Calculated properties

With PET-OMat-S (machine-learned potential), we obtain for TiV6Mn2 (C2/m, #12) a volume of 13.0 Å3/atom.
Calculations on beta-oxygen (O) (biaxially strained by +2% in the (0001) plane) with SevenNet-0+D3(BJ) (machine-learned potential) (remark: doubtful: it relaxed to a cell whose proportions differ from the given one's by over 8%) yield a volume of 20.1 Å3/atom.
With r2SCAN, we obtain for Hg3ZnS4 (Amm2, #38) a volume of 24.4 Å3/atom.
Calculations on wurtzite ZnS (P63mc) with r2SCAN yield a volume of 19.6 Å3/atom. Measurements on ZnS (P63mc) find a volume of 19.81 Å³/atom (diffraction).
Calculations on Pt5Si2 (C2/c) with r2SCAN yield a volume of 15.2 Å3/atom.
Calculations on NiCu6Zn (P4/mmm) with PBEsol yield a volume of 11.4 Å3/atom.
With PBEsol, we obtain for Ce2MnIr2 (C2/m, #12) a volume of 19.6 Å3/atom.
With r2SCAN, we obtain for AlBPSb (Pm, #6) (biaxially strained by -3% in the (001) plane) a volume of 18.6 Å3/atom.